{"formula": "tetragonal RuIrVO6", "sg": "P42nm, #102", "xc": "r2SCAN meta-GGA", "shear modulus G [GPa]": 110, "Young's modulus (Y) [GPa]": 292}
{"formula": "AuSeCl", "sg": "P21/m", "xc": "HSE06+D3", "calculated lowest direct bandgap [eV]": 1.66, "ρ_calc [g cm⁻³]": 7.59, "E_hull (compound itself excluded from the hull) [meV/atom]": 53}
{"formula": "tetragonal KMgBi", "sg": "P4/nmm, #129", "xc": "HSE06 hybrid DFT", "calculated bandgap energy [eV]": 0.98, "experiment": "band gap 0.02 eV (single crystal, 5.2 K, scanning tunnelling spectroscopy)"}
{"formula": "orthorhombic Mn4Ni3Cu3Si2", "sg": "Amm2, #38", "xc": "r2SCAN meta-GGA", "calculated bandgap energy [eV]": 0.00}